LDA run on orthorhombic NbZr₂TiN₂ (space group Amm2) finished: calculated VBM–CBM gap = 0.00 eV
DD-r2SCANH run on LiZnP (space group Cmc21) finished: calculated VBM–CBM gap = 2.14 eV [experiment: LiZnP (F-43m): band gap = 2.04 eV (optical measurement at room temperature)]